Calculated properties

H4PbNCl3 (#146) | r²SCAN | m_h* (harmonic average over directions): 0.455 m_0
ZrPbO4 (#88) | r²SCAN | cell volume per atom: 12.2 Å^3/atom
Al2TaNbO8 (#44) | MN15-L | calculated band gap E_g: 3.19 eV
MgPt2In (I4/mmm), -3% biaxial strain in the (001) plane | SevenNet-l3i5 (machine-learned potential) (remark: without LO-TO splitting) | ω_max(Γ): 284 cm^-1
gamma-InSe (#160) | r²SCAN | calculated E_g^dir: 0.886 eV [experiment: smallest direct gap = 1.35 eV (rhombohedral)]
BeHgMnTe3 (#44) | MACE-MPA-0 (machine-learned potential) (remark: not the ground state) | formation energy from the elements: -0.17 eV atom⁻¹
MgCd5S4TeSe (#8) | SevenNet-0 (machine-learned potential) | cell volume per atom: 27.8 Å^3/atom
MgO (#166) | r²SCAN (remark: without LO-TO splitting) | ω_max(Γ): 711 cm^-1 [experiment: MgO (rocksalt, Fm-3m): highest zone-centre phonon = 396 cm⁻¹ (single crystal, 300 K, infrared spectroscopic ellipsometry)]
HfSi5Mo2Ru4 (I4/mmm) | r²SCAN | electronic density of states near the Fermi level (within about 0.4 eV): 0.481 states/eV per atom
HfPdGa2 (#123) | HISS | lowest zone-centre optic mode frequency (negative when imaginary): 99.08 cm^-1
Ge2N2O (#36), -1% [010] uniaxial strain | r²SCAN | calculated band gap E_g: 3.39 eV
NbNi6Al (#187) | vdW-DF-cx | electronic density of states near the Fermi level (within about 0.2 eV): 0.433 states/eV per atom
Lu4Si3GeS4 (#121) | r²SCAN+SOC | electronic density of states near the Fermi level (within about 0.4 eV): 0.241 states/eV per atom | mixing enthalpy with respect to P4/nmm LuGeS and P4/nmm LuSiS: 2.779 meV per atom
WTi5C6 (#187), at the lattice parameters of WMo5C6 | GGA-PBEsol | average nearest-neighbour interatomic distance: 2.162 angstrom | average nearest-neighbor distance at the 6-coordinate Ti site: 2.186 angstrom
Nb3IrPt2 (#123) | MS0 | electronic density of states near the Fermi level (within about 0.2 eV): 0.622 states/eV per atom
MgNiCu (Imma) | r²SCAN | lattice parameter a: 4.818 angstrom | unit cell dimension b: 4.890 angstrom | c: 6.818 angstrom | ρ: 6.060 g/cc | average nearest-neighbour interatomic distance: 2.548 angstrom